First-principles data

Calculations on cubic BeTe (beryllium telluride) in F-43m with r²SCAN (remark: a coarse k-mesh leaves it low) yield an electronic permittivity of 6.8. When it is measured, the electronic permittivity is 7 (zinc blende, 298 K, infrared reflection).

Calculations on hexagonal BeO (beryllium oxide) in P63mc with r²SCAN (remark: a coarse k-mesh leaves it low) yield an electronic permittivity of 2.9. Measurements on BeO (alpha, P63mc) find an electronic permittivity of 3 (300 K, approximate).

Calculations on cubic Cu2O (copper(I) oxide) in Pn-3m with r²SCAN (remark: a coarse k-mesh leaves it low) yield an electronic permittivity of 8.2. Experimentally, it has an electronic permittivity of 6.46.

Calculations on tetragonal CuGaSe2 (copper gallium diselenide) in I-42d with r²SCAN (remark: a coarse k-mesh leaves it low) yield an electronic permittivity of 8.8. Experimentally, CuGaSe2 (I-42d) has an electronic permittivity of 7.3 (298 K, from refractive index squared).

Calculations on C in Fd-3m with r²SCAN (remark: a coarse k-mesh leaves it low) yield an electronic permittivity of 5.8. In the lab, it shows an electronic permittivity of 5.66 (diamond).

Calculations on cubic GaP (gallium phosphide) in F-43m with r²SCAN (remark: a coarse k-mesh leaves it low) yield an electronic permittivity of 9.1. Measurements on it find an electronic permittivity of 9.11.

With r²SCAN, we obtain for cubic GaSb (gallium antimonide) in F-43m (remark: a coarse k-mesh leaves it low) an electronic permittivity of 13.8. Experiment gives it an electronic permittivity of 14.44.

With r²SCAN, we obtain for CuCl in F-43m (remark: a coarse k-mesh leaves it low) an electronic permittivity of 4.5. As measured, CuCl (F-43m) has an electronic permittivity of 3.61 (γ, 298 K).